Computed values

ordered Cd0.25Hg0.25Zn0.5Se0.125S0.875 in Pm, No. 6, +4.5% shear strain between [010] and [001] by PET-OMAD-S (machine-learned potential) -> strain energy 2.496 meV/atom, σ_shear 0.775 GPa
ordered Ga0.2Al0.8As0.8Sb0.2 in Imm2, No. 44 by MACE-MPA-0 (machine-learned potential) -> average volume per atom 24.5 A^3/atom
Cu3Zr5 in P4/mmm, No. 123 by DFT-PBEsol -> incompressibility 120 GPa
Cs2Ca2PAs in P4mm by DFT-PBEsol -> formation energy -0.85 eV/atom
Cr2ScGe2 in I4/mmm, No. 139, -0.5% biaxial strain in the (001) plane by HSEsol -> calculated band-gap energy 0.00 eV
Fe3NiN4 in P-43m by AM05 -> reflectance (589 nm) 68.24 %, index of refraction at 589 nm 2.713, imaginary part of the refractive index at 589 nm 4.514, index of refraction at 193 nm 1.183, imaginary part of the refractive index at 193 nm 1.524
Ga5IrHf in P4/mmm, No. 123 by PET-MAD-S 1.6 (machine-learned potential) -> lowest optical phonon frequency at Γ (imaginary shown as negative) 74.31 cm^-1
chrysene (C18H12), at 1 GPa by HSE06+D3 -> length of lattice vector a 22.22 Å, length of lattice vector b 5.900 Å, c lattice constant 8.166 Å, density 1.426 g cm⁻³, average nearest-neighbor distance 1.146 Å, d_min(C–first shell) 1.078 Å [experiment: C18H12 (C2/c): b = 6.205 Å (synchrotron powder X-ray diffraction, on the paper's own axes)]
CIAs in Pmmn by rev-vdW-DF2 -> formation energy 1.06 eV/atom
pyrochlore Bi2Sn2O7 in Fd-3m, +1% uniaxial strain along [110] by DFT-r2SCAN -> E_onset (α = 10 μm⁻¹) 3.978 eV, reflectance (589 nm) 17.27 %, index of refraction at 589 nm 2.422, imaginary part of the refractive index at 589 nm 0.000, index of refraction at 193 nm 2.058, imaginary part of the refractive index at 193 nm 1.979
ordered Mg2AgAu2In0.5Ga0.5 in P2/m, No. 10 by TM -> mean density of states in a window of roughly ±0.4 eV centred on E_F 0.255 states/eV per atom
Al2CS in I-42d, No. 122 by PBEsol+D3 -> electron effective mass m* 0.31 m_e
ordered MoVS0.5Te3.5 in P3m1, No. 156, -0.5% uniaxial strain along [0001] by rev-vdW-DF2 -> average Poisson strain 0.053 %
Al4Pd5Y in P4/mmm, No. 123, -1.5% uniaxial strain along [100] by DFT-r2SCAN (remark: doubtful: the k-mesh, or the interpolation on it, may be too coarse) -> average Poisson strain 0.512 %
Al2Co2Y in I4/mmm, No. 139 by mBEEF -> formation energy -0.41 eV/atom
Pb3SnIn2Fe6 in Imm2, No. 44 by HSE12 (remark: not the ground state) -> total magnetic moment per atom 1.41 Bohr magnetons per atom